First-principles data

compound, space group, system, theory, remark, result, expt.
GaAl2P3, Cc, -, "HSE06 with spin-orbit coupling where it matters, averaged at 300 K, over all directions", -, mean hole mass in HSE06 0.61 mₑ, -
Y5Sb4Se, Immm, -, r2SCAN, -, formation energy -1.5 eV/atom, -
Rb2TcI4Br2, I4/mmm, -, r2SCAN+rVV10, -, net magnetic moment 0.0 μB/atom, -
Y4CuTe3, Cmmm, -, r2SCAN, -, density 5.90 g/cm³; energy above competing phases 50 meV/atom; cohesive energy 4.61 eV/atom; states at Fermi level 0.72 per eV per atom, -
ScBr, R-3m, -, r2SCAN+rVV10, -, formation energy -1.3 eV/atom, -
CaLu7Nb8C16, P-1, -, r2SCAN, -, density 9.06 g/cm³; energy above competing phases 56 meV/atom; cohesive energy 7.02 eV/atom; states at Fermi level 0.16 per eV per atom, -
SrMg2Au4, I4/mmm, -, r2SCAN, -, shear modulus 29 GPa; Young's modulus 77 GPa, -
LiGe3Te4, Cmmm, (111) slab, r2SCAN+rVV10, -, surface energy 0.4 J/m2, -
Ba2CaO3, P-3m1, interstitial Al, "the study of a defect (r2SCAN, against HSE06's band edges)", -, "defect's formation energy in mid-gap, under the growth that favours it -3.10 eV; interstitial's formation energy in mid-gap, from its element -4.17 eV", -
SnGe7Te8, R3m, interstitial Co, "the study of a defect (r2SCAN+rVV10, against HSE06's band edges)", -, "defect's formation energy in mid-gap, under the growth that favours it 1.64 eV; interstitial's formation energy in mid-gap, from its element 1.18 eV", -
Sr7Bi3O2, I4/mmm, -, r2SCAN+rVV10, -, volume 30 Å³/atom, -
Sn3Te2Se, P-3m1, -, HSE06 with spin-orbit coupling, -, theoretical band gap 0.1 eV, -
Sr2CaUO6, P21/c, -, r2SCAN, -, formation energy -3.4 eV/atom, -
CeCr2Al20, Fd-3m, -, r2SCAN, -, theoretical band gap 0.0 eV, -
FeTeSe, P213, -, HSE06, -, theoretical least direct gap 1.37 eV, -
Ti2Ta2C3, C2/m, (31-1) slab, r2SCAN, -, work function 3.9 eV, -
Cu2SnSeS2, Cc, -, r2SCAN+rVV10, -, volume 21 Å³/atom, -
Ba6Y2Ga4O15, P2/c, (013) slab, r2SCAN, -, surface energy 1.0 J/m2, -
K6OI4, R-3c, -, HSE06, -, theoretical least direct gap 3.13 eV; theoretical band gap with spin-orbit coupling 3.12 eV, -
Ba2Pb(AsO4)2, R-3m, (0001) slab, PBEsol, -, surface energy 0.5 J/m2, -
Mg2Pt2Ga, Immm, -, r2SCAN, -, bulk modulus 116 GPa, -
In32BP31, P-43m, -, r2SCANh, -, formation energy -0.3 eV/atom, -
Fe2Al13, P-1, (11-2) surface, r2SCAN, -, work function 4.0 eV, -
MgAl2GeN4, Pmn21, (010) surface, "DD-RSH-CAM, as a correction to r2SCAN+rVV10", about 0.4 eV less on a face of like energy, ionisation energy by DD-RSH-CAM 6.80 eV; electron affinity by DD-RSH-CAM 1.13 eV, -
CdIn2Ga2P4Se, R3m, -, G0W0 with spin-orbit coupling, -, theoretical band gap 1.4 eV, -
Sc6Zr2O, P-3m1, -, r2SCAN, -, formation energy -0.7 eV/atom, -
Cr3GeC, Cmcm, (130) surface, r2SCAN, -, surface energy 1.5 J/m2, -
Pa15ZrN16, Im-3m, -, r2SCAN, -, net magnetic moment 0.0 μB/atom, -
In2Te5, Cmcm, (010) surface, r2SCAN+rVV10, -, surface energy 0.2 J/m2, -
KAgO, I4/mmm, -, r2SCAN+U, -, formation energy -0.9 eV/atom, -
Ag2ZnSiS4, Pc, -, HSE06, -, theoretical least direct gap 3.04 eV; theoretical band gap with spin-orbit coupling 2.92 eV; density 4.29 g/cm³; energy above competing phases -20 meV/atom, "optical gap 3.28 eV (at an unstated temperature, by diffuse reflectance spectroscopy), density 4.366 g/cm³ (monoclinic, calculated from X-ray cell)"
Mg2ZnAs2, P3m1, -, r2SCAN, -, theoretical band gap 1.0 eV, -